First-principles data

tetragonal BaAg<sub>2</sub>GeS<sub>4</sub> (space group I-42m, #121), ε<sub>biax</sub> = +1% in the (001) plane by GGA-PBEsol -> unit cell dimension a 6.801 Å, c lattice constant 7.961 Å, theoretical density 4.997 g/cc, mean nearest-neighbour distance 2.443 Å, min. Ag–1NN distance 2.573 Å, distance from Ag to its farthest first-shell neighbor 2.573 Å; vs experiment: unstrained BaAg2GeS4 (tetragonal, I-42m): a = 6.828 Å, density = 4.898 g/cm³ (calculated from X-ray cell)
C (space group Fmmm) by rVV10 -> unit cell dimension a 2.471 Å, cell length b 4.277 Å, c lattice constant 6.815 Å, theoretical density 2.216 g/cc, mean nearest-neighbour distance 1.425 Å, min. C–1NN distance 1.425 Å; vs experiment: a = 2.456, b = 4.254, c = 6.696 Å (diffraction, on the paper's own axes); C (phase not stated): density = 3.52 g/cm³ (denser of two forms listed)
CdSnO3 (space group C2/m) by r2SCAN meta-GGA -> unit cell dimension a 12.10 Å, cell length b 3.256 Å, c lattice constant 7.270 Å, theoretical density 6.767 g/cc, mean nearest-neighbour distance 2.055 Å, conventional unit-cell parameter β 107.0 °; vs experiment: CdSnO3 (perovskite type, Pnma): density = 7.615 g/cm³ (X-ray cell volume)
monoclinic ordered Hf<sub>0.5</sub>Ti<sub>0.5</sub>O<sub>2</sub> (space group P2<sub>1</sub>, #4), ε<sub>biax</sub> = +0.8% in the (001) plane by GGA-PBEsol -> unit cell dimension a 4.985 Å, cell length b 5.074 Å, c lattice constant 5.087 Å, theoretical density 7.609 g/cc, mean nearest-neighbour distance 1.989 Å, min. Hf–1NN distance 2.041 Å; vs experiment: unstrained Hf0.5Ti0.5O2 (Pbcn): density = 7.21 g/cm³
orthorhombic ordered GeS<sub>0.5</sub>Se<sub>0.5</sub> (space group Pmc2<sub>1</sub>, #26) by rev-vdW-DF2 -> unit cell dimension a 3.786 Å, cell length b 4.358 Å, c lattice constant 10.82 Å, theoretical density 4.766 g/cc, mean nearest-neighbour distance 2.486 Å
cubic KAsO<sub>3</sub> (space group Fd-3m, #227), external pressure of 8 GPa by GGA-PBE -> unit cell dimension a 9.885 Å, theoretical density 4.456 g/cc, mean nearest-neighbour distance 2.002 Å, min. As–1NN distance 1.879 Å, distance from As to its farthest first-shell neighbor 1.879 Å, relative change in volume ΔV/V<sub>0</sub> -5.727 %
orthorhombic WTiO<sub>4</sub> (space group Cmmm, #65) by GGA-PBE -> unit cell dimension a 6.685 Å, cell length b 6.925 Å, c lattice constant 2.875 Å, theoretical density 7.378 g/cc, mean nearest-neighbour distance 1.992 Å, min. Ti–1NN distance 1.985 Å
hexagonal WNbS<sub>2</sub>Se<sub>2</sub> (space group P-6m2, #187) by PBE+D3(BJ) -> unit cell dimension a 3.275 Å, c lattice constant 12.41 Å, theoretical density 7.187 g/cc, mean nearest-neighbour distance 2.501 Å
rhombohedral Pb<sub>3</sub>Ge<sub>2</sub>Te<sub>5</sub> (space group R-3m, #166), ε<sub>biax</sub> = -2% in the (10-10) plane by GGA-PBEsol -> unit cell dimension a 4.417 Å, c lattice constant 53.35 Å, theoretical density 7.914 g/cc, mean nearest-neighbour distance 3.042 Å, min. Pb–1NN distance 3.165 Å, distance from Pb to its farthest first-shell neighbor 3.192 Å
TaNbO5 (space group P2/m) by r2SCAN meta-GGA -> unit cell dimension a 6.219 Å, cell length b 3.788 Å, c lattice constant 7.341 Å, theoretical density 6.796 g/cc, mean nearest-neighbour distance 1.952 Å, conventional unit-cell parameter β 90.42 °
rhombohedral ordered Ta<sub>0.2</sub>Nb<sub>0.8</sub>C (space group R-3m, #166) by GGA-PBE -> unit cell dimension a 3.170 Å, c lattice constant 38.84 Å, theoretical density 9.030 g/cc, mean nearest-neighbour distance 2.238 Å, min. C–1NN distance 2.231 Å, distance from C to its farthest first-shell neighbor 2.254 Å
rhombohedral Y<sub>2</sub>ScInN<sub>4</sub> (space group R3m, #160) by GGA-PBEsol -> unit cell dimension a 3.352 Å, c lattice constant 32.23 Å, theoretical density 6.252 g/cc, mean nearest-neighbour distance 2.334 Å, min. N–1NN distance 2.264 Å, distance from N to its farthest first-shell neighbor 2.413 Å